With DFT-HSE06, we obtain for AgPSe (Pnma) (remark: doubtful: it includes the strain energy of another functional's geometry) a formation energy of -0.10 eV per atom.

With PET-MAD-S 1.6 (machine-learned potential), we obtain for Na2K2PoTe (P4/nmm) ((2+2) SL) an elastic constant C44 of 9.14 GPa, a Poisson's ratio (Hill average) of 0.259, a longitudinal speed of sound in a polycrystal of 2.908 km/s, a transverse speed of sound in a polycrystal of 1.659 km/s and an elastic Debye temperature of 166.9 K.

Calculations on L10 PtCo with DFT-r2SCAN (remark: doubtful: it includes the strain energy of another functional's geometry) yield a formation energy of -0.14 eV per atom.

With PET-OMAD-S (machine-learned potential), we obtain for ordered Ba0.5Sr0.5Pb2 (P21/m) ((2+2) SL) (remark: doubtful: it relaxed to a cell whose proportions differ from the given one's by over 8%) a bulk modulus of 30 GPa.

With vdW-DF3-opt1, we obtain for ordered Hf0.5Zr0.5Ge (P21/m) ((4+4) SL) a density of states within about 0.4 eV of the Fermi level of 0.313 states/eV per atom.

Calculations on CaBeSbH (P3m1) with DFT-r2SCAN yield a volume of 17.4 Å³ per atom.

Calculations on Ca2AgMg (P21/m) with DFT-r2SCAN yield a density of 3.027 g/cm³, a mean distance to the nearest neighbour of 3.026 Å, a lattice constant a of 6.494 Å, a lattice constant b of 4.980 Å, a lattice constant c of 7.740 Å and a β of the conventional cell of 111.5 °.

Calculations on Cu2Co (Cmcm) with DFT-r2SCAN (remark: doubtful: it includes the strain energy of another functional's geometry) yield a formation energy of 0.16 eV per atom.

With PET-MAD-S 1.6 (machine-learned potential), we obtain for MoWSiGe3 (Cm) (2 + 2 superlattice) a shear modulus (Hill average) of 146.6 GPa, a Young's modulus (Hill average) of 343.0 GPa, a Poisson's ratio (Hill average) of 0.170, a longitudinal speed of sound in a polycrystal of 6.079 km/s, a transverse speed of sound in a polycrystal of 3.833 km/s and an elastic Debye temperature of 514.0 K.

Calculations on HfV2P (Cmcm) with DFT-r2SCAN yield a lattice constant a of 3.351 Å, a lattice constant b of 9.523 Å, a lattice constant c of 7.429 Å, a density of 8.723 g/cm³, a mean distance to the nearest neighbour of 2.452 Å and a mean distance from P to its 9 nearest neighbours of 2.491 Å.

Calculations on AgK2F5 (P4/mmm) with DFT-r2SCAN yield a calculated band gap of 0.00 eV.

Calculations on InAlGa2Se2S2 (P3m1) ((2+2) SL) with SevenNet-0+D3(BJ) (machine-learned potential) yield a formation energy of -0.65 eV per atom.

Calculations on Pt3PdCoNiSi6 (Pm) with DFT (LDA) (remark: doubtful: it includes the strain energy of another functional's geometry) yield a formation energy of -0.61 eV per atom.

With DFT-r2SCAN, we obtain for BiZn2CdSb (P3m1) ((3+3) SL) a volume of 25.0 Å³ per atom.

Calculations on SnZn2GeAs4 (Pc) ((2+2) SL) with DFT-r2SCAN (remark: doubtful: a label or description may not fit the structure that was computed) yield a volume of 23.9 Å³ per atom.

Calculations on VGd2AsO8 (Pmma) ((2+2) SL) with HISS yield a largest spin moment on one atom of 6.940 μB.

With PBEsol+DMFT, we obtain for AgNi4Hf (F-43m) a calculated band gap of 0.00 eV.

With r2SCAN-L, we obtain for Sn2HgCdSe2 (Pccm) ((1+1) SL) a reflectance at 589 nm of 53.01 %, an extinction coefficient at 589 nm of 3.007, a refractive index at 193 nm of 0.791 and an extinction coefficient at 193 nm of 1.502.

With DFT-HSE06, we obtain for Au2InSn (P-6m2) (1 + 1 superlattice) a calculated band gap of 0.00 eV.

With SevenNet-l3i5 (machine-learned potential), we obtain for CsAg2IBrCl (Amm2) (1 + 1 superlattice) a volume of 39.2 Å³ per atom.

With MS0, we obtain for Al3OsHf2 (P63/mmc) a formation energy of -0.57 eV per atom.

With DFT-r2SCAN, we obtain for Co2NiPdSi4 (P1) (1 + 1 superlattice) a calculated band gap of 0.00 eV.

Calculations on InSnBi (P3m1) with DFT (LDA) yield a volume of 27.6 Å³ per atom.

Calculations on Ag3Mg3Pt2 (R-3m) ((2+2) SL) with DFT-r2SCAN yield a volume of 16.8 Å³ per atom.

Calculations on Cr3Mo3Si2 (R-3) (2 + 2 superlattice) with PET-OMat-S (machine-learned potential) yield a bulk modulus of 232 GPa.

With BEEF-vdW, we obtain for MoWRhCo (Pmmm) (2 + 2 superlattice) (remark: doubtful: differences from other cells or methods may come from unequal k-meshes, smearings or other settings) a density of states within about 0.4 eV of the Fermi level of 0.766 states/eV per atom.

Calculations on MgMo3 (Pm-3n) with DFT-PBEsol yield a calculated band gap of 0.00 eV.

Calculations on WCo4Pt (F-43m) with AM05 yield a density of states within about 0.4 eV of the Fermi level of 1.506 states/eV per atom, a spin polarisation near the Fermi level of -47.86 % and a largest spin moment on one atom of 0.996 μB.

Calculations on IrRh3 (I4/mmm) with DFT-PBEsol yield a density of states within about 0.4 eV of the Fermi level of 1.207 states/eV per atom.

With DFT (LDA), we obtain for Cs5KSbAs (P-6m2) (1 + 1 superlattice) a density of states within about 0.4 eV of the Fermi level of 0.571 states/eV per atom.

With DFT-PBEsol, we obtain for hexagonal Gd2O3 (P-3m1) a volume of 13.9 Å³ per atom. Experimentally, Gd2O3 (Ia-3) has a volume of 15.70 Å³/atom (diffraction).

Calculations on ST12 germanium with DFT-HSE06 yield a lattice constant a of 5.932 Å, a lattice constant c of 7.071 Å, a density of 5.816 g/cm³, a mean distance to the nearest neighbour of 2.483 Å and a mean distance from Ge to its 4 nearest neighbours of 2.492 Å. As measured, it has a = 5.93, c = 6.98 Å (γ-Ge, tetragonal, decompressed from β-Ge) and a density of 5880 kg/m³, or 5.88 g/cm³ (γ, tP12, metastable, decompressed from high pressure).